First-principles data

| Crystal | Symmetry | Case | Functional | Magnetic moment [μ_B/atom] | observed |
|---|---|---|---|---|---|
| diiron silicide | I4/mmm, no. 139 | - | WC | 0.72 | - |
| Cl4FeMn | C2/m, no. 12 | - | rVV10 | 1.50 | - |
| vanadium(III) fluoride | R-3c, no. 167 | - | DFT-r2SCAN | 0.50 | - |
| CoMn2NiP2 | P2_1/m, no. 11 | - | DFT-r2SCAN | 0.95 | - |
| AsMnPt | F-43m, no. 216 | (110) face, 4.2 Å slab | DFT-PBEsol | 1.40 | - |
| AlB2Fe2 MAB phase | - | (100) face, 5.8 Å slab | DFT (LDA) | 0.58 | - |
| iron(III) bromide | R-3, no. 148 | freestanding sheet, 2 monolayers | DFT (LDA) | 1.20 | - |
| Fe3MnPtNi | P4mm | (110) surface, 3.6 Å film | DFT (LDA) | 2.25 | - |
| AsCaMn2P | P3m1, no. 156 | - | DFT (LDA) | 0.66 | - |
| manganese pyrovanadate | C2/m, no. 12 | (110) face, 10.0 Å slab | PBE+U | 0.91 | - |
| Li2MnO2F | Cc | (010) surface, 13.1 Å film | MS2 | 0.67 | - |
| hexagonal iron telluride | P6_3/mmc, no. 194 | - | DFT-PBE | 0.95 | - |
| CoNiPd | P3m1, no. 156 | - | revPBE | 0.93 | - |
| Heusler MnNi2Sb | Fm-3m, no. 225 | - | DFT-r2SCAN | 1.05 | saturation moment per atom = 0.925 μB (low-temperature magnetization) |
| GaMnNi2 | - | slab cut parallel to the (100) plane, t_film ≈ 8 Å, surface ∥ parent {110}_tet | DFT-PBE | 1.05 | - |
| B2Fe2Y | I4/mmm, no. 139 | (100) face, 7.2 Å slab | vdW-DF-cx | 0.52 | - |